First-principles data

According to r2SCAN+D3(BJ), orthorhombic AlNOZn (space group Pca21, #29) has a calculated energy gap of 2.79 eV.

According to r²SCAN, monoclinic AlLaNi (space group C2/m, #12) has a lattice parameter along the a axis of 11.40 Å, a b lattice parameter of 4.350 Å, a c lattice constant of 5.152 Å, a D_calc of 5.955 g/cm³, a mean nearest-neighbour distance of 2.530 Å and a lattice parameter β (conventional cell) of 101.3 degrees.

According to sX-LDA, orthorhombic MgP2Si (space group Pna21, #33) has a calculated direct band gap of 2.224 eV. When MgP2Si (chalcopyrite, I-42d) is measured, the band gap is 2.34 eV (UV-vis-NIR transmittance).

According to HSE12s, monoclinic AlGaTe3 (space group Cc, #9) ((100)-plane biaxial strain: +1%) has a calculated energy gap of 1.20 eV.

At the HISS level, rhombohedral CuLaPdZn (space group R3m, #160) ((11-20)-plane biaxial strain: -3.6%) shows a volume per atom of 19.6 Å^3/atom.

At the r²SCAN level, rhombohedral ordered Mg0.5Cd0.5Se0.5Te0.5 (space group R3m, #160) shows an average electron effective mass of 0.16 m0.

At the HSE06+BSE level, SiSSe (space group Ima2) shows a binding energy Eb of the lowest-energy direct exciton of 0.778 eV and a refractive index at λ = 589 nm from the Bethe–Salpeter equation of 2.336.

At the HSE level, trigonal GaIn2N6Sc3 (space group P-3m1, #164) shows a calculated direct band gap of 3.563 eV.

According to r²SCAN, orthorhombic Cs3FrI4 (space group Cmmm, #65) has a calculated energy gap of 4.37 eV.

According to r²SCAN, D03 Fe3Ga (space group Fm-3m, #225) (under 6 GPa pressure) has a total magnetic moment per atom of 1.88 μB per atom.

At the GGA-PBEsol level, monoclinic CsPbRbS4Th (space group P2/m, #10) shows a volume per atom of 30.1 Å^3/atom.

At the GGA-PBEsol level, orthorhombic ordered BeSe0.5S0.5 (space group Cmmm, #65) shows a volume per atom of 16.2 Å^3/atom.